Formula  Functional  Enthalpy of formation [eV per atom]  observed
C15 GdPt2  r²SCAN+rVV10, corrected for spin-orbit coupling  -1.13  formation enthalpy = -299.9 kJ/mol (powder, direct synthesis calorimetry)